When KLiTe (P4/nmm, no. 129) (+1% isotropic strain within the (001) plane) is calculated with HSE03, the computed smallest direct gap is 2.993 eV.

When Sc₄InBN₆ (P3m1, no. 156) is calculated with PET-OMat-S (machine-learned potential), the formation energy is -1.1 eV/atom.

When silicon carbide (SiC) (P-6m2, no. 187) is calculated with RPBE, the density of states within about 0.2 eV of the Fermi level is 0.280 states/eV per atom, the mean Fermi velocity is 10.85 10⁵ m/s and the energy relative to the R3m structure is 1309 meV/atom.

When WVS₂Se₂ (P-6m2, no. 187) is calculated with PBE+D3(BJ), the density is 6.923 g/cm³, the mean distance to the nearest neighbour is 2.439 Å, the lattice constant a is 3.207 Å, the lattice constant c is 12.30 Å and the mean distance from the V site to its 6 nearest neighbours is 2.460 Å.

When cubic SnTiO₃ is calculated with HSE06, the computed smallest direct gap is 2.054 eV.

When body-centered cubic potassium is calculated with PBE, the density of states within about 0.2 eV of the Fermi level is 0.744 states/eV per atom, the mean Fermi velocity is 8.272 10⁵ m/s, the shear modulus (Hill average) is 1.28 GPa, the Young's modulus (Hill average) is 3.46 GPa and the elastic constant C44 is 2.85 GPa. Experiment gives it a shear modulus of 1.3 GPa (bcc), a Young's modulus of 3.6 GPa (bcc) and a C44 of 1.9 GPa.

When CdHgS₂ (P-4m2, no. 115) is calculated with PBE0@PBE, the computed smallest direct gap is 1.870 eV.

We ran SCAN on TaRuCN (R3m) (remark: doubtful: it includes the strain energy of another functional's geometry) and found that its formation energy is -0.4 eV/atom.

We ran vdW-DF-cx on lithium orthozirconate (Li₄ZrO₄) (Cmcm, no. 63) and found that its electron effective mass is 0.70 m_e.

We ran PET-OMat-S (machine-learned potential) on Ti₃Ni₃Al₂ (Pm, no. 6) (uniaxial [001] strain of -1%) and found that its volume is 14 Å³/atom.

We ran r²SCAN on Ta3Mn3Sb2 (Pmm2) and found that its magnetic moment is 1.0 μB/atom.

When rutile-type silica is calculated with SevenNet-0 (machine-learned potential), the energy relative to the C2 structure is 160.2 meV/atom.